| formula | symmetry | system | method | remark | result | measured |
|---|---|---|---|---|---|---|
| intermetallic CoNi$_2$Sn$_4$ | No. 12 | (001) surface plane, 15.0 Å thick | mBEEF | doubtful: it includes the strain energy of another functional's geometry | surface energy 0.87 J/m2 | - |
| vacancy-ordered double perovskite Cs2TeBr6 | Fm-3m | - | SevenNet-0 (machine-learned potential) | - | volume 40.1 Å³/atom | volume 35.85 Å³/atom (diffraction) |
| intermetallic WAl$_{12}$ | No. 204 | point defect Ir$_{W}$, substituted fraction x = 1/4 | MACE-MPA-0 (machine-learned potential) | - | substitution energy -1.53 eV | - |
| intermetallic Ti$_3$MnRh$_2$ | No. 123 | point defect W$_{Ti}$ (14-fold site), substituted fraction x = 1/12 | LDA (VWN) | - | density of states within about 0.4 eV of the Fermi level 0.945 states/eV per atom | - |
| hafnium titanium nickel silicide (HfTiNiSi$_2$) | No. 119 | point defect Nb$_{Hf}$, substituted fraction x = 1/5 | PET-OMAD-S+D3(BJ) (machine-learned potential) | - | substitution energy 1.03 eV | - |
| CuPtF6 | R-3 | - | DFT (r2SCAN) | - | volume 12.1 Å³/atom | CuPtF6 (P-1): volume 12.28 Å³/atom (diffraction) |
| BaMnWO6 | P312 | (11-20) surface, 10.2 Å film | DFT (PBEsol) | - | electron affinity 4.67 eV | - |
| tantalum niobium molybdenum sulfide (TaNb$_2$MoS$_8$) | No. 25 | - | OFR2 | - | density of states within about 0.4 eV of the Fermi level 0.570 states/eV per atom | - |
| ordered BaNiSi$_{0.25}$Ge$_{1.75}$ | No. 8 | - | hybrid DFT (HSE06) | - | computed band gap 0.00 eV | - |
| BaPt4Al4 | I4/m | (101) surface, 8.2 Å film | optB86b-vdW | - | work function 4.10 eV | - |
| intermetallic Pt$_4$Cu | No. 87 | (101) surface plane, 9.8 Å thick | hybrid DFT (HSE06) | doubtful: it includes the strain energy of another functional's geometry | surface energy 2.19 J/m2 | - |
| intermetallic TiRu$_2$Pt$_2$Al$_3$ | No. 99 | point defect Au$_{Ru}$ (next to 4 Al, 1 Pt, 5 Ru and 4 Ti), substituted fraction x = 1/8 | DFT (PBEsol) | - | density of states within about 0.4 eV of the Fermi level 0.425 states/eV per atom | - |
| Ge$_2$SiC | No. 160 | point defect Ga$_{Si}$ (next to 3 C and 1 Si), dopant: Ga, 12.5% | optB86b-vdW | - | density of states within about 0.4 eV of the Fermi level 0.126 states/eV per atom | - |
| Bi2S2Se | - | neutral Bi-on-S antisite in a sheet, 35-atom cell, from the pure elements | MACE-MPA-0 (machine-learned potential) | - | formation energy 1.08 eV | - |
| ordered Cd$_{0.2}$Zn$_{0.8}$S$_{0.8}$Se$_{0.2}$ | No. 119 | (100) surface plane, 5.8 Å thick | r2SCAN+D4 | - | ionization potential 5.93 eV | - |
| cadmium zinc telluride (CdZn$_5$Te$_6$) | No. 156 | point defect Sb$_{Zn}$ (site 4 of 5), substituted fraction x = 1/15 | DFT (r2SCAN) | - | lattice constant a 4.395 Å; lattice constant c 21.82 Å; mean distance from the doped site to its 4 nearest neighbours 3.040 Å; change in volume per atom 2.700 % | - |
| Ca2LaCu4Si4 | Immm | - | hybrid DFT (HSE06) | - | density of states within about 0.4 eV of the Fermi level 0.347 states/eV per atom | - |
| intermetallic Au$_5$Ag$_4$ | No. 139 | point defect Ga$_{Au}$ (next to 4 Ag and 8 Au), substituted fraction x = 1/15 | r2SCAN+D3(BJ) | doubtful | density of states within about 0.4 eV of the Fermi level 0.295 states/eV per atom | - |
| CdSbO$_3$ | No. 146 | neutral point defect Vac$_{Sb}$ (site 1 of 2), 30-atom host supercell | DFT (r2SCAN) | - | mean outward shift of the defect site's first shell of neighbours 0.032 Å; largest shift of a host atom 2.743 Å | - |
| zirconium titanium sulfide (Zr$_2$TiS$_6$) | No. 164 | - | HSE06+D3(BJ) | - | computed widest gap near the Fermi level 1.173 eV; computed gap between filled and empty levels 1.173 eV | - |
| potassium zinc fluoride (K$_3$Zn$_2$F$_7$) | No. 139 | point defect Ca$_{K}$ (12-fold site), substituted fraction x = 1/6 | OFR2 | doubtful: it includes the strain energy of another functional's geometry | substitution energy 0.32 eV | - |
| molybdenum vanadium oxide (Mo$_2$VO$_6$) | No. 136 | (001) surface plane, 4.2 Å thick | BEEF-vdW | - | computed band gap 0.38 eV | - |
| intermetallic YbIn$_3$ | No. 221 | (111) surface plane, 13.2 Å thick | r2SCAN+SOC | - | work function 3.92 eV | - |
| intermetallic TiCo$_6$Al$_5$ | No. 65 | neutral point defect Co$_{Al}$ (site 1 of 3), 36-atom supercell, referenced to the pure elements | DFT (r2SCAN) | - | formation energy 0.79 eV | - |